Formula	Symmetry	Functional	Result	observed
Ir5Se6Br3	P1	r2SCAN+rVV10	formation energy -0.23 eV/atom	-
potassium technetium fluoride KTcF5	C2/c	r2SCAN+rVV10	density 3.73 g/cm³; energy above competing phases 10 meV/atom; cohesive energy 4.42 eV/atom	-
CaCN2	I4/mcm	DFT (r2SCAN)	volume 12.1 Å³/atom	CaCN2 (R-3m): volume 14.54 Å³/atom (diffraction)
orthoferrite YbFeO3	-	r2SCAN+U	formation energy -2.63 eV/atom	-